{"formula": "Ge1 S4 Zn2", "sg": "I-4", "xc": "r²SCAN+rVV10", "volume [Å³ per atom]": 20}
{"formula": "Ag3BO3", "sg": "R-3c", "lab value": "volume 13.59 Å³/atom (diffraction)", "xc": "r²SCAN+rVV10", "volume [Å³ per atom]": 13}
{"formula": "N2 Zn1 Zr1", "sg": "Pna2_1", "xc": "r2SCAN", "volume [Å³ per atom]": 14}
{"formula": "Pb3 Sb8", "sg": "R-3m", "xc": "LDA", "volume [Å³ per atom]": 30}
{"formula": "K1 La1 O6 Sr1 W1", "sg": "P4_2/nnm", "xc": "r2SCAN", "volume [Å³ per atom]": 15}
{"formula": "Ba4 Hf3 O10", "sg": "I4/mmm", "xc": "PBE0", "volume [Å³ per atom]": 15}
{"formula": "Ga1 Ge4 La3 Zn1", "sg": "Cm", "xc": "r2SCAN", "volume [Å³ per atom]": 23}
{"formula": "Pd1 Si3 Sr2", "sg": "P6/mmm", "xc": "r2SCAN", "volume [Å³ per atom]": 23}